Calculated properties

Cs$_{2}$CoS$_{2}$F in P$\bar{3}$m1, uniaxial [0001] strain of +2.25%; HSE06; cell volume per atom 22 Å^3/atom
BN in F$\bar{4}$3m; LDA; computed E$_{g}$ (direct) 8.719 eV [measured: BN (hexagonal (layered), P63/mmc): smallest direct gap = 6.42 eV (film, 300 K, photocurrent excitation spectroscopy)]
In$_{2}$Ga$_{4}$P$_{3}$Sb$_{3}$ in P3m1; PET-OMAD-S (machine-learned potential); ΔE$_{f}$ -0.2 eV atom⁻¹
W$_{6}$IrNi in Pm$\bar{3}$; MACE-MPA-0 (machine-learned potential); lowest optical phonon frequency at Γ (imaginary shown as negative) 29.58 1/cm
CaSnF6 in P312, at 8 GPa; r2SCAN (remark: without LO-TO splitting); highest-frequency Γ mode without LO–TO splitting 631 1/cm
SnGe$_{4}$Se$_{4}$Te in R3m, (0001) plane strained biaxially by +1.5%, remaining dimensions unchanged; SevenNet-l3i5 (machine-learned potential) (remark: without LO-TO splitting); highest-frequency Γ mode without LO–TO splitting 189 1/cm
Hf$_{2}$ZrCN$_{2}$ in I4mm; PET-OMat-S (machine-learned potential); elastic constant C$_{44}$ 132.6 GPa; Poisson's ratio (Hill) 0.236; polycrystalline P-wave velocity 6.337 km s⁻¹; transverse elastic wave velocity in the polycrystal 3.726 km s⁻¹; elastic Debye temperature θ$_{D}$ 535.3 K
Ca$_{2}$Co$_{3}$Cu in R$\bar{3}$m; PBEsol; net magnetization 0.5 μB per atom
PdAuZn in Cm; HSE06; ΔE$_{f}$ -0.5 eV atom⁻¹
Mg$_{2}$SiTe$_{4}$ in I$\bar{4}$2m; HSE06; computed band-gap energy 2.4 eV
RaGaO6I in P312; PBEsol; bulk modulus 92 GPa
Ag$_{2}$CdGeTe$_{4}$ in I$\bar{4}$; HISS; cell volume per atom 32 Å^3/atom
CsRbLi$_{3}$Br$_{5}$ in Cm; BEEF-vdW; computed band-gap energy 4.5 eV
TaCoCuAl in Pmm2; PET-OMat-S (machine-learned potential) (remark: without LO-TO splitting); highest-frequency Γ mode without LO–TO splitting 340 1/cm
shirokshinite (KNaMg$_{2}$Si$_{4}$O$_{10}$F$_{2}$), uniaxial [100] strain of -3%; PBEsol; lowest optical phonon frequency at Γ (imaginary shown as negative) 68.48 1/cm; mean clamped-ion dielectric constant 2.494; static refractive index n(0) averaged over directions 1.579
SrBe2P2 in I4/mmm; MACE-MPA-0 (machine-learned potential) (remark: without LO-TO splitting); highest-frequency Γ mode without LO–TO splitting 542 1/cm
BaCaGe2O6 in Fm-3m; rigid-ion Morse (force field); bulk modulus 199 GPa
AgAlSe2 in P42/m; r2SCAN0; computed E$_{g}$ (direct) 4.579 eV [measured: AgAlSe2 (chalcopyrite, I-42d): band gap = 2.55 eV]
HfAlSi in P-62m; optB88-vdW; density of electronic states g(E) within roughly 0.2 eV on either side of the Fermi level 0.598 states/eV per atom
BaTiS$_{3}$ in P4mm; HISS; computed band-gap energy 0.7 eV [measured: BaTiS3 (quasi-1D hexagonal, P63cm): band gap = 0.35 eV (polarised infrared transmission)]
In$_{2}$Al$_{3}$As$_{5}$ in I$\bar{4}$m2; r2SCANh; computed E$_{g}$ (direct) 1.915 eV
Zr3NiN in Cmcm; AM05; cell volume per atom 16 Å^3/atom
Mg$_{3}$SSe$_{2}$ in Immm; LDA (VWN); computed band-gap energy 1.8 eV
BaLa in Cmmm; r2SCAN; cell volume per atom 48 Å^3/atom
SrSc$_{2}$SnO$_{6}$ in R3, at 4 GPa; r2SCAN+SOC; cell volume per atom 13 Å^3/atom
Na$_{2}$SiSeO$_{6}$ in R3, +2.25% (11$\bar{2}$0) biaxial strain; r2SCAN0; computed band-gap energy 6.3 eV
GeSi5 in P2/m; revM11; computed E$_{g}$ (direct) 4.953 eV
V2Co3 in I4/mmm, at 4 GPa; SevenNet-l3i5 (machine-learned potential); cell volume per atom 11 Å^3/atom
BaAgBSe$_{3}$ in C2/m, at 6 GPa; HSE06; computed E$_{g}$ (direct) 1.596 eV
BeAg2SnTe4 in I-42m; r2SCAN+D3(BJ)-ATM; density of electronic states g(E) within roughly 0.2 eV on either side of the Fermi level 0.087 states/eV per atom
PdNi2AgSn2 in Cmmm; MACE-MPA-0 (machine-learned potential); cell volume per atom 18 Å^3/atom
ReFe2In in Fm-3m; r2SCAN (remark: doubtful); ΔE$_{f}$ 0.4 eV atom⁻¹